Crystal  Space group  System  experimental value  Functional  Result
scheelite-type ZrGeO4  -  +3% biaxial strain parallel to (001)  unstrained ZrGeO4 (scheelite type, I41/a): a = 4.87, c = 10.57 Å  DFT-r2SCAN  lattice constant a 5.019 Å; lattice constant c 10.33 Å; density 5.815 g/cm³; mean distance to the nearest neighbour 1.861 Å; shortest distance from Ge to its first shell of neighbours 1.792 Å; longest distance from Ge to its first shell of neighbours 1.792 Å
Be2MgSeS2  Cc, #9  [001] axis strained uniaxially by +1.2%  -  DFT-HSE06  lattice constant a 6.327 Å; lattice constant b 11.16 Å; lattice constant c 6.416 Å; density 2.873 g/cm³; mean distance to the nearest neighbour 2.177 Å; shortest distance from Mg to its first shell of neighbours 2.411 Å
B2 RuAl  Pm-3m  -4.5% uniaxial strain along [111]  unstrained RuAl (Pm-3m): a = 2.992 Å (diffraction); unstrained RuAl (B2, Pm-3m): density = 7.95 g/cm³  DFT-r2SCAN  lattice constant a 2.960 Å; density 8.216 g/cm³; mean distance to the nearest neighbour 2.466 Å; shortest distance from Al to its first shell of neighbours 2.466 Å; longest distance from Al to its first shell of neighbours 2.595 Å; mean transverse strain 1.087 %
Cu2Ni  P-3m1, #164  [11-20] axis strained uniaxially by +0.75%  -  DFT-r2SCAN  lattice constant a 2.492 Å; lattice constant c 6.134 Å; density 9.305 g/cm³; mean distance to the nearest neighbour 2.488 Å; shortest distance from Ni to its first shell of neighbours 2.488 Å; longest distance from Ni to its first shell of neighbours 2.511 Å
MgC2  P42/mnm  +1.6% biaxial strain in the (110) plane  unstrained MgC2 (P42/mnm): a = 3.934, c = 5.021 Å (powder, diffraction); unstrained MgC2 (tetragonal, P42/mnm): density = 2.1 g/cm³  DFT-r2SCAN  lattice constant a 3.959 Å; lattice constant c 5.013 Å; density 2.043 g/cm³; mean distance to the nearest neighbour 1.557 Å; shortest distance from C to its first shell of neighbours 1.245 Å; longest distance from C to its first shell of neighbours 1.249 Å
BiSnIn  Cm, #8  -  -  DFT-PBEsol  lattice constant a 5.136 Å; lattice constant b 5.086 Å; lattice constant c 6.817 Å; density 8.896 g/cm³; mean distance to the nearest neighbour 3.267 Å; mean distance from Sn to its 12 nearest neighbours 3.396 Å
orthorhombic TaLaO4  -  -  a = 3.935, b = 14.757, c = 5.633 Å (diffraction, on the paper's own axes)  DFT-HSE06  lattice constant a 3.940 Å; lattice constant b 14.80 Å; lattice constant c 5.637 Å; density 7.758 g/cm³; mean distance to the nearest neighbour 2.019 Å
AlCdSbSe  R3m, #160  -1% biaxial strain parallel to (0001)  -  DFT-HSE06  lattice constant a 4.308 Å; lattice constant c 21.38 Å; density 4.931 g/cm³; mean distance to the nearest neighbour 2.548 Å; shortest distance from Al to its first shell of neighbours 2.430 Å; longest distance from Al to its first shell of neighbours 2.640 Å